First-principles data

With r2SCAN, we obtain for Ti$_3$MoIr$_2$ (Cmmm) (-1% biaxial strain in the (001) plane) a theoretical band gap of 0.00 eV. With r2SCAN, we obtain for NbVN$_2$ (Imm2) (-1.2% uniaxial strain along [001]) a N(E) within ~0.2 eV of E$_F$ of 0.108 states/eV per atom, a strain energy per atom of 2.257 meV per atom and a uniaxial tensile stress (negative in compression) of -6.313 GPa. With r2SCAN, we obtain for MgSnN$_2$ (I$\bar{4}$2d) a directional harmonic mean hole mass ⟨1/m$_h$*⟩⁻¹ of 0.429 m₀. With r2SCAN, we obtain for YInO3 (Pnma) (+3% biaxial strain in the (001) plane) a theoretical band gap of 3.19 eV. Experimentally, unstrained YInO3 (P63cm) has a band gap of 3.8 eV (powder, diffuse reflectance edge). Calculations on Cu$_2$MgSiSe$_2$Te$_2$ (C2) with mBEEF yield a theoretical band gap of 1.31 eV. Calculations on TaPd (P4/nmm) (-3% biaxial strain in the (001) plane) with HSE06 yield a N(E) within ~0.2 eV of E$_F$ of 0.345 states/eV per atom, a strain energy per atom of 29.52 meV per atom and an average of the two in-plane principal stresses (tension taken as positive) of -9.305 GPa. Calculations on CuCN (P6mm) with PET-OMAD-S+D3(BJ) (machine-learned potential) (remark: doubtful: it relaxed to a cell whose proportions differ from the given one's by over 8%; without LO-TO splitting) yield a highest-frequency Γ mode without LO–TO splitting of 2232 cm^-1. With rVV10, we obtain for TlGaSSe (P63mc) a cell parameter a of 3.922 Å, a cell parameter along the c axis of 16.25 Å, a ρ$_{calc}$ of 5.909 g/cm^3, a mean nearest-neighbor separation of 2.579 Å, a distance from thallium to the closest atom in its first coordination shell of 2.685 Å and a largest Tl–ligand distance in the first coordination shell of 2.722 Å. Calculations on RuNO$_2$F$_6$ (Cmmm) (at 1.5 GPa) with PBEsol+DMFT yield a largest lasting magnetic moment of any d shell in the paramagnetic regime of 2.601 μB and a maximum short-time (τ = 0) d-shell moment of 2.833 μB. Calculations on PbHfO3 (C2/m) with BLYP yield a volume of 16.3 Å³ per atom. Experimentally, PbHfO3 (Pbam) has a volume of 14.12 Å³/atom (diffraction). Calculations on Zr$_5$Te (C2/m) with SOGGA (remark: doubtful: it relaxed to a cell whose proportions differ from the given one's by over 8%) yield a N(E) within ~0.2 eV of E$_F$ of 1.128 states/eV per atom. Calculations on SnPbGe3Si3 (Pm) (-2% biaxial strain in the (001) plane) with HSE06 yield a strain energy per atom of 9.872 meV per atom and an average of the two in-plane principal stresses (tension taken as positive) of -3.201 GPa. Calculations on CdHfO3 (Cmcm) with BEEF-vdW yield a formation energy from the elements of -2.49 eV per atom. Calculations on TiNbRu$_2$ (P4/mmm) (+1.2% shear strain between [100] and [001]) with HSE12 yield a lowest optical phonon frequency at Γ (imaginary shown as negative) of 139.8 cm^-1. With PET-MAD-S 1.6 (machine-learned potential), we obtain for Mo$_3$Ir$_2$Cu$_3$ (Amm2) (remark: without LO-TO splitting) a highest-frequency Γ mode without LO–TO splitting of 228 cm^-1. Calculations on KAuP$_2$ (Cm) with PBEsol yield a formation energy from the elements of -0.29 eV per atom. Calculations on Ti3Cu (Pm-3n) with r2SCAN (remark: without LO-TO splitting) yield a highest-frequency Γ mode without LO–TO splitting of 305 cm^-1. Calculations on K$_2$TeBr$_4$I$_2$ (I4/mmm) with HSE06 yield a conduction-band effective mass of 0.37 m₀. With RPA@r²SCAN, we obtain for Nb3Rh (Fm-3m) a formation energy from the elements of -0.24 eV per atom. With PBEsol, we obtain for Sn2GePb5 (Pm) a distance from tin to the closest atom in its first coordination shell of 2.820 Å and a largest Sn–ligand distance in the first coordination shell of 2.949 Å. Calculations on Nb4InGa (C2/m) with LDA (remark: doubtful: it includes the strain energy of another functional's geometry) yield a formation energy from the elements of -0.10 eV per atom. Calculations on Zr$_3$IrNi$_2$Zn$_3$ (P$\bar{6}$2m) with MACE-MPA-0 (machine-learned potential) yield an elastic modulus C$_{44}$ of 64.19 GPa, a ν$_{VRH}$ of 0.350, a polycrystalline longitudinal sound velocity of 4.733 km s⁻¹, an isotropic aggregate V$_S$ of 2.271 km s⁻¹ and an elastic Debye temperature θ$_D$ of 299.4 K. Calculations on Al$_5$P$_2$AsBi$_2$ (I$\bar{4}$m2) with PET-MAD-S 1.6 (machine-learned potential) yield a volume of 25.2 Å³ per atom. Calculations on Ti$_3$S$_3$Se$_2$Te (P3m1) with rVV10+SOC yield a N(E) within ~0.2 eV of E$_F$ of 0.715 states/eV per atom.